DFT results

| compound | space group | case | method | remark | result | experiment |
|---|---|---|---|---|---|---|
| Rb6NiGe2O8 | P-1 | - | PBE+U | - | lattice constant a 6.683 Å; lattice constant b 7.126 Å; lattice constant c 8.086 Å | - |
| InAl2As2Sb | Imm2 | - | PBE+D3(BJ) | doubtful | hole mass (harmonic mean over directions) 0.414 m_e | - |
| Pd3Ni3Si2 | Pmmm | - | GGA-PBE | doubtful: it includes the strain energy of another functional's geometry | energy of formation -0.37 eV per atom | - |
| Ag | - | at 6 GPa | GGA-PBEsol | - | density of states within about 0.2 eV of the Fermi level 0.255 states/eV per atom; mean Fermi velocity 14.43 10⁵ m/s; melting point 1546 K | Ag (Fm-3m) at ambient pressure: melting point = 960 °C (99.99% pure) |
| FeGe2 | Fmmm | +1% biaxial strain in the (001) plane | GGA-PBEsol | - | calculated band gap 0.00 eV | unstrained FeGe2 (I4/mcm): band gap = 0 eV (metallic, no gap) |
| Hf3Ge2 | P4/mbm | +2.4% uniaxial strain along [110] | r²SCAN | - | volume 18.9 Å³ per atom | - |
| GaAs | - | +2% biaxial strain in the (001) plane | bond-order (force field) | - | energy relative to the unstrained cell 6.778 meV/atom; mean in-plane stress, positive in tension 2.351 GPa | - |
| ordered AlAs0.75Sb0.25 | Pmm2 | -2.4% biaxial strain in the (100) plane, other dimensions held | GFN1-xTB (tight binding) | - | energy relative to the unstrained cell 13.71 meV/atom; mean in-plane stress, positive in tension -4.306 GPa | - |
| wurtzite InAs | - | -1% biaxial strain in the (11-20) plane | DFT-LDA | - | lowest optical phonon at the zone centre (negative if imaginary) 37.02 cm⁻¹ | - |
| Zr2NbO6 | Immm | - | SevenNet-0 (machine-learned potential) | - | volume 11.1 Å³ per atom | - |
| HfZr3O8 | P-4m2 | +3.6% uniaxial strain along [001] | GGA-PBE | - | mean transverse strain -0.319 % | - |
| rutile TiO2 | P42/mnm | -3% biaxial strain in the (001) plane | PET-OMat-S+D3(BJ) (machine-learned potential) | - | volume 10.1 Å³ per atom | unstrained TiO2 (P42/mnm): volume = 10.41 Å³/atom (diffraction) |
| ordered W0.5Mo0.5N | P63/mmc | +3% uniaxial strain along [1-100], other dimensions held | DFT-LDA | - | density of states within about 0.2 eV of the Fermi level 0.376 states/eV per atom; uniaxial stress, positive in tension 18.58 GPa | - |
| Ruddlesden-Popper Sr2ZrO4 | I4/mmm | - | GGA-PBEsol | - | lowest optical phonon at the zone centre (negative if imaginary) -47.16 cm⁻¹ | - |
| zinc blende Sn0.5Ge0.5 | - | - | AM05 | - | volume 28.9 Å³ per atom | - |
| SnGe2C3 | Imm2 | - | PET-MAD-S 1.6 (machine-learned potential) | - | energy of formation 0.51 eV per atom | - |
| LiAlCl4 | - | isolated sheet, on the lattice of LiGaCl4 | GGA-PBE | without LO-TO splitting | top optical phonon 475 cm⁻¹ | - |
| CdZnSSe | P3m1 | -2.25% biaxial strain in the (0001) plane | DFT-LDA | - | lattice constant a 3.865 Å; lattice constant c 6.749 Å; density 5.493 g/cm³; mean distance to the nearest neighbour 2.382 Å; shortest distance from Zn to its first shell of neighbours 2.337 Å; longest distance from Zn to its first shell of neighbours 2.394 Å | - |
| In2AlSbAs2 | Imm2 | - | PBEsol+D3(BJ) | - | volume 28.0 Å³ per atom | - |
| ordered Ag3Sn0.5Ge0.5 | Pmm2 | - | PET-OMAD-S (machine-learned potential) | - | volume 17.4 Å³ per atom | - |
| BaMn3V4O12 | P1 | - | PBE+U | - | volume 11.1 Å³ per atom | - |
| cubic SrVO3 | Pm-3m | -0.5% biaxial strain in the (110) plane | GGA-PBE | doubtful | spin polarisation near the Fermi level 16.03 %; largest spin moment on one atom 0.329 μB | - |
| VCuO4 | Imma | +3% uniaxial strain along [001] | r²SCAN | - | energy relative to the unstrained cell 1.207 meV/atom; uniaxial stress, positive in tension 1.569 GPa | - |
| TaNiSi | F-43m | - | AM05 | - | calculated band gap 0.00 eV | - |
| Mn6AuAlC2 | P4/mmm | - | PET-OMat-S (machine-learned potential) | - | elastic constant C44 67.80 GPa | - |
| LaTaO4 | I-4m2 | - | PBE0@PBE | - | calculated smallest direct gap 5.491 eV | - |
| α-CaF2 | - | - | HSE06@PBE | - | calculated smallest direct gap 9.499 eV | smallest direct gap = 11.7 eV (fluorite, single crystal, Γ15-Γ1 interband transition, above exciton peak, reflection spectra) |
| Ca4SnPbO8 | P2/m | -3% biaxial strain in the (100) plane | r²SCAN | doubtful | hole mass (harmonic mean over directions) 1.867 m_e; energy relative to the unstrained cell 21.32 meV/atom | - |
| InGaO3 | R3c | - | GGA-PBEsol | - | mean electron mass 0.18 electron masses | - |
| TiCoGa5 | P4/mmm | - | GGA-PBE | - | density 6.985 g/cm³; mean distance to the nearest neighbour 2.539 Å; lattice constant a 4.084 Å; lattice constant c 6.490 Å; mean distance from the Ti site to its 12 nearest neighbours 2.834 Å | - |
| NbSSe | - | isolated sheet | DFT-LDA | - | density of states within about 0.2 eV of the Fermi level 0.890 states/eV per atom | - |
| ordered Sn0.25Ge0.5Si0.25O2 | Immm | - | rigid-ion Morse (force field) | without LO-TO splitting | top optical phonon 1001 cm⁻¹ | - |